First-principles data

TaVS5 [I4mm, #107], at 4 GPa; PET-MAD-S 1.6 (machine-learned potential); volume 29.1 Å³/atom
GaScSi2O7 [C2, #5]; PW91; calculated minimum direct band gap 4.219 eV
2H-CrSe2, -2% biaxial strain in the (0001) plane; PBE0; calculated minimum direct band gap 2.053 eV; vs experiment: CrSe2 (1H (trigonal prismatic) monolayer, P63/mmc): band gap 0.75 eV (monolayer, film, nanostructure, scanning tunneling spectroscopy)
Ge2SiN4 [Imma, #74], -3% biaxial strain in the (001) plane; SevenNet-0+D3(BJ) (machine-learned potential); elastic strain energy 20.55 meV per atom; average in-plane stress (σxx + σyy)/2 (tensile > 0) -12.18 GPa
Cs2RbGe3I9 [P-3m1, #164]; r2SCAN; ΔHf -1.04 eV per atom
Hf3Nb2Cr3N8 [Pm, #6]; r2SCAN (remark: doubtful: it includes the strain energy of another functional's geometry); ΔHf -1.27 eV per atom
ScGaAlN3 [Imm2, #44], +2% biaxial strain in the (001) plane; PBE; volume 10.3 Å³/atom
SnSiO4 [Cmmm]; r2SCAN; volume 9.9 Å³/atom
Mn2ZnS3 [C2/m, #12], C2/m order; vdW-DF2 (remark: not the ground state); net magnetic moment μ 1.52 μB per atom
AgInS2 [P3m1]; LDA; density of states at the Fermi energy 0.217 states/eV per atom; mean carrier speed at the Fermi energy 2.143 10⁵ m/s
GaAlNSb [R3m, #160]; rev-vdW-DF2; unit-cell edge length a 3.161 Å; unit-cell parameter c 25.74 Å; density ρ 5.201 g/cm³; mean nearest-neighbour distance 2.121 Å
WMoS4 [P-6m2, #187], +1.5% uniaxial strain along [0001]; LDA (remark: without LO-TO splitting); highest phonon wavenumber at q = 0 (without LO–TO splitting) 473 1/cm
Sc2PI3 [P4/mmm, #123]; MACE-MPA-0 (machine-learned potential); volume 30.4 Å³/atom
Ta3NbWMo3 [Cmm2], +0.5% biaxial strain in the (001) plane; PBE; maximum distance from Nb to its first-shell neighbors 2.839 Å; εzz (z normal to the (001) plane) -0.505 %
Ge4S2SeTe [Pm, #6], +1% biaxial strain in the (001) plane; LDA (remark: doubtful); elastic strain energy 1.495 meV per atom
CaO2 [I4/mmm, #139]; LDA (remark: doubtful: it includes the strain energy of another functional's geometry); ΔHf -2.27 eV per atom; vs experiment: formation enthalpy -659 kJ/mol (tetragonal)